Computed values

Ba2InVO6 (space group Fm-3m)
functional: mBJ
calculated minimum vertical band gap: 2.558 eV

NaCl-type SrSe
functional: PBEsol
calculated minimum vertical band gap: 2.663 eV
measured: smallest direct gap 4.47 eV (single crystal, optical spectra)

magnesium zinc oxide (MgZnO₂) (space group P4̄m2, #115)
functional: GW (G0W0 from PBEsol)
calculated minimum vertical band gap: 3.785 eV
measured: MgZnO2 (alloy, P63mc): band gap 4.5 eV (film)

half-Heusler TiCoSb (space group F-43m), -1.2% biaxial strain in the (001) plane
functional: GW (G0W0 from PBE)
calculated minimum vertical band gap: 2.132 eV